Computed values

| formula | symmetry | system | functional | remark | result | lab value |
|---|---|---|---|---|---|---|
| ScBi₂FeO₆ | R3 | +2% biaxial strain in the (0001) plane | HSEsol | not the ground state | maximum site-projected spin moment 3.982 Bohr magnetons | - |
| ordered Mg₀.₅Zn₀.₅O | C2/m | - | PBE+D3(BJ) | doubtful: it includes the strain energy of another functional's geometry | formation energy per atom -2.08 eV per atom | - |
| ordered Ga₀.₅In₀.₅P₀.₅Sb₀.₅ | Pmm2 | - | MS2 | - | computed energy gap 0.00 eV | - |
| tetragonal GeO₂ | - | -0.8% uniaxial strain along [100] | WC | - | lowest zone-center optical phonon frequency (negative if imaginary) 107.5 cm^-1 | - |
| Ag | - | - | GFN1-xTB (tight binding) | - | cell volume per atom 18.9 A^3/atom | volume = 17.05 Å³/atom (293 K, diffraction) |
| ordered Mg₀.₇₅Cd₀.₁₂₅Zn₀.₁₂₅Se | Cmmm | +1% biaxial strain in the (100) plane, other dimensions held | CHGNet 0.3.0 (machine-learned potential) | - | E_strain 1.481 meV/atom; average in-plane normal stress (+ tensile, − compressive) 1.064 GPa | - |
| Hf₃S₄Se₂ | - | atomically thin sheet, +1% uniaxial strain in its plane, at right angles to a shortest lattice vector | DFT-LDA | - | IP 6.14 eV | - |
| InGa3Al2P6 | Pm | - | GGA-PBE | - | bulk elastic modulus 75 GPa | - |
| SbVO₄ | Cmmm | - | GGA-PBEsol | - | formation energy per atom -1.82 eV per atom | - |
| Ti3MoS8 | P-6m2 | +1.6% uniaxial strain along [11-20] | GFN1-xTB (tight binding) | - | cell volume per atom 17.5 A^3/atom | - |
| orthorhombic ZnSiN2 | Pna21 | +1% biaxial strain in the (010) plane | HSE06@PBE | - | computed minimum direct band gap 4.838 eV | - |
| GdPtHgMg | F-43m | - | GGA-PBE | - | cell volume per atom 21.4 A^3/atom | - |